delafossite silver aluminum oxide (R-3m), substitutional Cr impurity at the Ag site (Cr_Ag), 7.69% Cr by DD-r2SCANH → calculated largest energy gap near the Fermi level 1.748 eV, calculated energy gap between occupied and unoccupied states 1.748 eV, total spin magnetic moment of the cell 5 μ_B, maximum atom-resolved spin moment 3.539 μ_B [experimental value: undoped AgAlO2 (3-layer polytype, R-3m): band gap 3.2 eV (powder, diffuse reflectance)]